## Ru2ZnAl3 (Cmmm)
LDA results
DOS near E_F (about ±0.2 eV): 0.359 states/eV per atom

## Ga5AuZr3 (#189)
vdW-DF-cx results
DOS near E_F (about ±0.2 eV): 0.820 states/eV per atom

## Zn2Cu4Y (#139)
PBEsol results
DOS near E_F (about ±0.2 eV): 0.462 states/eV per atom
polycrystalline shear modulus in the Voigt-Reuss-Hill approximation: 44.37 GPa
isotropic Young's modulus in the Voigt–Reuss–Hill (VRH) scheme: 118.3 GPa
single-crystal elastic constant C11: 179.3 GPa
single-crystal elastic constant C12: 106.1 GPa
single-crystal elastic constant C13: 67.34 GPa

## AlCo2Ta (#225), -2.25% (001) biaxial strain, out-of-plane dimension fixed
r2SCAN results
DOS near E_F (about ±0.2 eV): 0.203 states/eV per atom
⟨v_F⟩: 4.883 10⁵ m/s
spin polarization near E_F: 100 %
largest on-site spin moment: 1.137 Bohr magnetons
strain energy: 21.07 meV/atom
average in-plane stress (tensile positive): -12.22 GPa
expt.: unstrained AlCo2Ta (Fm-3m): ordered moment 0.75 μB (for Co)

## Al2La6O (#225), uniaxial strain ∥ [110]: +1.5%
r2SCAN results
DOS near E_F (about ±0.2 eV): 0.912 states/eV per atom
strain energy: 1.256 meV/atom
σ_uniaxial (tensile > 0): 0.928 GPa

## ZrGeS3Te (#156)
r2SCAN+rVV10 results
DOS near E_F (about ±0.2 eV): 0.184 states/eV per atom

## MgLa4Al (P4/mmm)
r2SCAN results
remark: doubtful
DOS near E_F (about ±0.2 eV): 1.222 states/eV per atom

## Ti3O (#65)
r2SCAN+D3(BJ)-ATM results
DOS near E_F (about ±0.2 eV): 0.482 states/eV per atom
⟨v_F⟩: 3.420 10⁵ m/s
polarization-averaged intraband plasma energy: 3.723 eV
bulk resistivity × MFP, directional mean: 14.24 10⁻¹⁶ Ω m²

## ordered NbW0.5Mo0.5 (#47)
HSE06 results
DOS near E_F (about ±0.2 eV): 0.548 states/eV per atom
⟨v_F⟩: 8.275 10⁵ m/s

## Fe3Mo (#139)
SCAN+rVV10 results
remark: doubtful: it relaxed to a cell whose proportions differ from the given one's by over 8%
DOS near E_F (about ±0.2 eV): 0.802 states/eV per atom
⟨v_F⟩: 3.755 10⁵ m/s
spin polarization near E_F: -27.12 %
largest on-site spin moment: 2.413 Bohr magnetons

## ordered Sn0.3Si0.7 (#119), uniaxial strain ∥ [110]: +3%
HSE06 results
remark: doubtful: the average over energy may be far from the value at the Fermi level itself, and can even change the other way
DOS near E_F (about ±0.2 eV): 0.056 states/eV per atom

## InZnAuY (#216), in the ScAuZnIn lattice
SCAN+rVV10 results
DOS near E_F (about ±0.2 eV): 0.246 states/eV per atom
⟨v_F⟩: 10.59 10⁵ m/s

## La4PAsSb2 (P2/m), -1% uniaxial strain along [001]
r2SCAN+D3(BJ)-ATM+SOC results
DOS near E_F (about ±0.2 eV): 0.080 states/eV per atom

## L12 Co3Ta (#221), under biaxial strain of +0.75% in the (001) plane
SCAN results
DOS near E_F (about ±0.2 eV): 0.642 states/eV per atom
⟨v_F⟩: 3.093 10⁵ m/s
strain energy: 1.861 meV/atom
average in-plane stress (tensile positive): 3.252 GPa

## Ti3MoSi2 (Cmmm)
LDA results
DOS near E_F (about ±0.2 eV): 0.854 states/eV per atom

## SnGe4C (P3m1)
LDA (VWN) results
DOS near E_F (about ±0.2 eV): 0.177 states/eV per atom

## Rh2Nb (#65)
HSE06 results
DOS near E_F (about ±0.2 eV): 0.419 states/eV per atom
polycrystalline shear modulus in the Voigt-Reuss-Hill approximation: 104.0 GPa
isotropic Young's modulus in the Voigt–Reuss–Hill (VRH) scheme: 276.3 GPa
Poisson's ratio (Voigt–Reuss–Hill average): 0.329
isotropic aggregate V_P: 6.022 km/s
speed of sound (shear waves, polycrystal): 3.039 km/s

## Mo3V5 (#123)
optB86b-vdW results
DOS near E_F (about ±0.2 eV): 1.041 states/eV per atom

## PtV3Hf2 (#166)
HSE06 results
DOS near E_F (about ±0.2 eV): 0.621 states/eV per atom
polycrystalline shear modulus in the Voigt-Reuss-Hill approximation: 81.98 GPa
isotropic Young's modulus in the Voigt–Reuss–Hill (VRH) scheme: 215.6 GPa
single-crystal elastic constant C11: 283.4 GPa
single-crystal elastic constant C12: 138.3 GPa
single-crystal elastic constant C13: 142.7 GPa

## La2InSi (P4/mmm)
r2SCAN+D3(BJ) results
DOS near E_F (about ±0.2 eV): 0.587 states/eV per atom
⟨v_F⟩: 4.481 10⁵ m/s

## HfZrSnTe6 (P312)
LDA results
DOS near E_F (about ±0.2 eV): 0.594 states/eV per atom

## Hf3Se4Te2 (#12)
optB88-vdW results
DOS near E_F (about ±0.2 eV): 0.086 states/eV per atom

## PdAu3 (I4/mmm)
SCAN results
DOS near E_F (about ±0.2 eV): 0.296 states/eV per atom
energy relative to the Pmm2 phase: -39.05 meV/atom

## Ga4AlP2Bi3 (R3m)
r2SCAN+rVV10 results
DOS near E_F (about ±0.2 eV): 0.075 states/eV per atom